1. silver aluminium oxide (AgAlO$_{2}$), (100) film, thickness ≈ 11 Å, Au substituted for the outermost Ag: HSE06 calculated E$_{gap}$ 2.98 eV
2. Sc-Fe-Co-Ag compound Sc$_{6}$FeCoAg$_{4}$ (No. 38): PBEsol volume per atom 17.7 Å^3/atom
3. TaMo8 (I4/mmm), W substituting for Mo (next to 6 Mo and 2 Ta), 1 in 24: r2SCAN+SOC DOS within ~0.4 eV of E$_{F}$ 0.527 states/eV per atom
4. Mg$_{7}$ReP$_{4}$N$_{12}$ (No. 1), close dopant pair: TM (remark: doubtful: it includes the strain energy of another functional's geometry) energy change ΔE on forming the pair from isolated defects -2.398 eV
5. hafnium monosulfide (HfS) (No. 109), (110)-oriented surface, 17.9 Å thick film: r²SCAN average distance from each atom to its closest neighbor 2.570 Å, height difference between the highest and lowest nuclei in the film 17.10 Å, minimum nearest-neighbour distance 2.473 Å
6. scandium silver gallium sulfide (ScAg$_{2}$GaS$_{4}$) (No. 82), Hg$_\text{Ga}$, 1 of 5 replaced: PBEsol substitutional energy 2.38 eV
7. yttrium scandium aluminum nitride (YSc$_{2}$AlN$_{4}$) (No. 166), neutral v$_\text{Al}$, 32-atom simulation cell: r2SCAN+rVV10 (remark: doubtful: the moment doesn't fit the electron count, so bands are partly filled on this k-mesh) total magnetic moment per cell 2.656 μ_B, maximum local spin moment 0.353 μ_B
8. rubidium chromium selenide (RbCrSe$_{2}$) (No. 160): r2SCANh volume per atom 24.8 Å^3/atom
9. Ru-Rh-Al compound RuRhAl$_{2}$ (No. 225), (110)-oriented surface, 10.5 Å thick film: r²SCAN E$_{surf}$ 2.43 J/m^2
10. ordered In$_{0.5}$Al$_{0.5}$Sb (No. 160), neutral v$_\text{In}$ (site 2 of 2), 32-site supercell, all Δμ = 0 relative to the elemental phases: PBEsol (remark: doubtful) E$_{form}$ 1.89 eV
11. barium magnesium tetrafluoride (BaMgF$_{4}$) (No. 63), (010)-oriented surface, 14.4 Å thick film: PBEsol E$_{surf}$ 0.28 J/m^2
12. Sc2Ru3Al (Cmmm), (010) surface, 19.7 Å film: HSE06 calculated E$_{gap}$ 0.00 eV
13. zirconium tantalum tungsten carbide (Zr$_{2}$Ta$_{2}$WC$_{5}$) (No. 12), (100)-oriented surface, 18.4 Å thick film: r²SCAN average distance from each atom to its closest neighbor 2.155 Å, height difference between the highest and lowest nuclei in the film 17.21 Å, minimum nearest-neighbour distance 1.885 Å
14. tantalum niobium silicide (Ta$_{2}$NbSi$_{2}$) (No. 127), (100)-oriented surface, 6.7 Å thick film: PBEsol+DMFT max. long-lived d moment (PM state) 0.125 μ_B, maximum instantaneous local moment of a d shell 1.736 μ_B, mass enhancement factor 1.035
15. (11$\bar{2}$0)-oriented ordered Mg$_{0.4}$Cd$_{0.6}$Te surface (No. 160), 4.6 Å thick film: PBEsol calculated E$_{gap}$ 2.30 eV; vs experimental value: Mg0.4Cd0.6Te (alloy, F-43m): band gap = 2.35 eV (film, 5 K)
16. Ta5W3 (P4/mmm), (110) surface, 9.1 Å film: optB88-vdW DOS within ~0.2 eV of E$_{F}$ 0.915 states/eV per atom
17. hafnium tantalum niobium oxide (Hf$_{9}$TaNb$_{2}$O$_{3}$) (No. 164): HSE06 calculated E$_{gap}$ 0.00 eV
18. molybdenum gallium oxide (MoGaO$_{3}$) (No. 15), (010)-oriented surface, 9.1 Å thick film: r2SCAN+rVV10 (remark: not the ground state; doubtful: the run may have ended in a false, metastable or unconverged electronic or spin state) net spin moment 0.30 μB per atom
19. YRhH6 (R-3m), Ba substituting for Y, 1 in 4: PET-OMat-S (machine-learned potential) substitutional energy 1.08 eV
20. MnSbTe (No. 156), sheet, N = 3 layers: rVV10 average distance from each atom to its closest neighbor 2.692 Å, geometric thickness (center to center of the outermost atoms) 15.08 Å, mean spacing of neighbouring layers 5.984 Å
21. lithium molybdenum sulfide (LiMoS$_{2}$) (No. 2), neutral Mo$_\text{Li}$ (site 1 of 2), 32-atom simulation cell: r2SCAN+rVV10 calculated largest gap near E$_{F}$ 0.474 eV, calculated energy gap between occupied and unoccupied states 0.474 eV
22. La-Ga-Bi compound LaGaBi$_{2}$ (No. 191), Te$_\text{Bi}$ (next to 4 Bi and 4 La), 1 of 24 replaced: PBEsol DOS within ~0.4 eV of E$_{F}$ 0.306 states/eV per atom
23. zinc-blende cadmium(II) selenide (No. 216), Sn$_\text{Se}$, 1 of 16 replaced: r²SCAN lattice parameter a 6.167 Å, avg. dopant–NN distance (4 neighbors) 2.805 Å, relative change in volume per atom 1.634 %
24. lanthanum copper indium oxide (LaCu$_{2}$InO$_{4}$) (No. 164), (11$\bar{2}$0)-oriented surface, 5.4 Å thick film: HSE06 calculated minimum direct band gap 1.784 eV
25. Pt2NiAl4 (R-3m): r²SCAN volume per atom 14.8 Å^3/atom
26. Cu3Au-type MnPt$_{3}$, Si$_\text{Pt}$, 1 of 24 replaced: r²SCAN spin polarisation near the Fermi level 20.95 %, total magnetic moment per cell 34.95 μ_B, maximum local spin moment 4.023 μ_B
27. P$_{4}$N$_{6}$O (No. 58), Sb$_\text{P}$ (next to 4 N), 1 of 16 replaced: MS1 (remark: doubtful: it includes the strain energy of another functional's geometry) substitutional energy 4.61 eV
28. Rh2ZnGe (Fm-3m), neutral Ge-on-Zn antisite, 32-atom cell: r²SCAN average outward breathing displacement of the defect's nearest neighbours -0.030 Å, maximum host-atom displacement Δr$_{max}$ 0.054 Å
29. Rh-Co compound RhCo$_{3}$ (No. 194), (0001)-oriented surface, 8.1 Å thick film: HSE03 (remark: doubtful: the cells may be in different spin or electronic states, so their differences needn't come from the stated change) net spin moment 1.73 μB per atom
30. Zr-Ti-Mo-Ir compound ZrTiMoIr (No. 216), neutral Mo$_\text{Ir}$, 32-site supercell, all Δμ = 0 relative to the elemental phases: MS-B86bl (remark: doubtful: it includes the strain energy of another functional's geometry) E$_{form}$ 2.34 eV
31. (001)-oriented BaTeSe$_{2}$ surface (No. 15), 3.6 Å thick film: HSE12 EA 2.98 eV
32. Zr-Nb-Pd compound Zr$_{4}$NbPd$_{3}$ (No. 123), (110)-oriented surface, 4.8 Å thick film: PBEsol DOS within ~0.2 eV of E$_{F}$ 1.318 states/eV per atom